Within HSE06+D3(BJ), orthorhombic AtCl3 in Cmc21 is found to have a calculated largest energy gap near the Fermi level of 2.387 eV and a calculated E_gap (HOMO-LUMO) of 2.387 eV. B replacing Se (B_Se) (site 2 of 2) in ε-indium monoselenide (1 in 16) was studied in DD-RSH-CAM, where its calculated largest energy gap near the Fermi level equals 0.578 eV, its calculated E_gap (HOMO-LUMO) equals 0.000 eV, its net spin magnetization integrated over the cell equals 1 μB and its maximum local spin moment equals 0.252 μB. Experimentally, undoped InSe (P-6m2) has a band gap of 1.31 eV (4 K, near-band-edge photoluminescence peak). Cu replacing Ge (Cu_Ge) in tetragonal Zr3GeO8 in I-42m (1 in 4) was studied in r2SCAN+rVV10, where its calculated largest energy gap near the Fermi level equals 3.395 eV and its calculated E_gap (HOMO-LUMO) equals 0.672 eV. ScAgTl2F6 in I4/m was studied in vdW-DF-C09, where its calculated largest energy gap near the Fermi level equals 2.575 eV and its calculated E_gap (HOMO-LUMO) equals 2.575 eV. monoclinic Zn6SeTe5 in Pm was studied in r2SCAN0, where its calculated largest energy gap near the Fermi level equals 2.857 eV and its calculated E_gap (HOMO-LUMO) equals 2.857 eV. A neutral S vacancy (V_S) (site 1 of 3) in triclinic Sb2SSeTe in P1 (30-atom cell) was studied in HSE06+D3(BJ), where its calculated largest energy gap near the Fermi level equals 0.324 eV and its calculated E_gap (HOMO-LUMO) equals 0.180 eV. The neutral He interstitial (He_i) in monoclinic CsCr5S8 in C2/m (28-atom cell) was studied in r2SCANh (remark: not the ground state), where its calculated largest energy gap near the Fermi level equals 1.688 eV, its calculated E_gap (HOMO-LUMO) equals 1.688 eV, its net spin magnetization integrated over the cell equals 30 μB and its maximum local spin moment equals 2.978 μB. A neutral In vacancy (V_In) (site 2 of 2) in monoclinic Sc5In2GaN8 in Cm (32-atom cell) was studied in HSE06 hybrid DFT, where its calculated largest energy gap near the Fermi level equals 1.771 eV, its calculated E_gap (HOMO-LUMO) equals 0.000 eV and its maximum local spin moment equals 0.357 μB. SrSnO3 in C2221 was studied in GW (G0W0@r2SCAN), where its calculated largest energy gap near the Fermi level equals 4.024 eV and its calculated E_gap (HOMO-LUMO) equals 4.024 eV. Experiment gives SrSnO3 (Pnma) a band gap of 4.0 eV (approximate value). Within HSEsol, S substituting for O (site 1 of 4) in LiScAs2O7 in C2 (1 in 21) is found to have a calculated largest energy gap near the Fermi level of 5.118 eV and a calculated E_gap (HOMO-LUMO) of 5.118 eV. Zn replacing In (Zn_In) (site 4 of 6) in rhombohedral In6AlP7 in R3m (5.56% Zn) was studied in HSE06 hybrid DFT, where its calculated largest energy gap near the Fermi level equals 1.557 eV and its calculated E_gap (HOMO-LUMO) equals 0.000 eV. Within optPBE-vdW, orthorhombic Na2NiCrF7 in Imma (remark: not the ground state) is found to have a calculated largest energy gap near the Fermi level of 1.321 eV and a calculated E_gap (HOMO-LUMO) of 1.321 eV. La replacing Sr (La_Sr) in orthorhombic SrSnSeTe in Pmm2 (1 in 8) was studied in r2SCAN+rVV10, where its calculated largest energy gap near the Fermi level equals 0.644 eV and its calculated E_gap (HOMO-LUMO) equals 0.000 eV. Within DFT-LDA, In replacing Hg (In_Hg) in orthorhombic KHgC2N2I in Cmcm (1 in 6) is found to have a calculated largest energy gap near the Fermi level of 1.888 eV and a calculated E_gap (HOMO-LUMO) of 0.000 eV. Si substituting for P (site 5 of 6) in Ga3Al5P8 in Amm2 (1 in 16) was studied in DD-PBE0, where its calculated largest energy gap near the Fermi level equals 1.188 eV, its calculated E_gap (HOMO-LUMO) equals 0.000 eV and its maximum local spin moment equals 0.155 μB. Sc3In3Al2N8 in P3m1 was studied in HSE06 hybrid DFT, where its calculated largest energy gap near the Fermi level equals 2.796 eV and its calculated E_gap (HOMO-LUMO) equals 2.796 eV. In replacing Hg (In_Hg) in tetragonal copper mercury iodide in P-42m (1 in 4) was studied in DD-RSH-CAM (remark: doubtful: the run may have ended in a false, metastable or unconverged electronic or spin state), where its calculated largest energy gap near the Fermi level equals 1.046 eV, its calculated E_gap (HOMO-LUMO) equals 0.000 eV, its net spin magnetization integrated over the cell equals 0.500 μB and its maximum local spin moment equals 0.165 μB. In experiments on Cu2HgI4 (I-42m), the band gap is 1.96 eV (film, optical measurement). Sb substituting for As (site 1 of 2) in Ga3P2As in R3 (1 in 4) was studied in evGW0@r2SCAN, where its calculated largest energy gap near the Fermi level equals 1.765 eV and its calculated E_gap (HOMO-LUMO) equals 1.765 eV. Within evGW@r2SCAN, trigonal Na2Nb2Se3S in P3m1 is found to have a calculated largest energy gap near the Fermi level of 0.995 eV and a calculated E_gap (HOMO-LUMO) of 0.995 eV. Within GW (G0W0@r2SCAN), Se substituting for O (4-fold site) in Bi3InO6 in R-3 (1 in 24) is found to have a calculated largest energy gap near the Fermi level of 2.865 eV and a calculated E_gap (HOMO-LUMO) of 2.865 eV. Within HSE06 hybrid DFT, a neutral Zr-on-Y antisite (Zr_Y) (site 2 of 2) in rhombohedral Y2MnZrS6 in R3 (30-atom cell) is found to have a calculated largest energy gap near the Fermi level of 1.260 eV, a calculated E_gap (HOMO-LUMO) of 0.904 eV, a net spin magnetization integrated over the cell of 14 μB and a maximum local spin moment of 4.508 μB. Within HISS, monoclinic Hf4SSe7 in Pm is found to have a calculated largest energy gap near the Fermi level of 1.484 eV and a calculated E_gap (HOMO-LUMO) of 1.484 eV. Within DFT (PBEsol), the neutral H interstitial (H_i) in orthorhombic InGa2Al5N8 in C222 (32-atom cell) is found to have a calculated largest energy gap near the Fermi level of 2.345 eV and a calculated E_gap (HOMO-LUMO) of 0.000 eV. Se replacing Cl (Se_Cl) (6-fold site) in tetragonal CsLiCl2 in P4/nmm (1 in 16) was studied in r2SCAN meta-GGA, where its calculated largest energy gap near the Fermi level equals 4.381 eV and its calculated E_gap (HOMO-LUMO) equals 0.000 eV.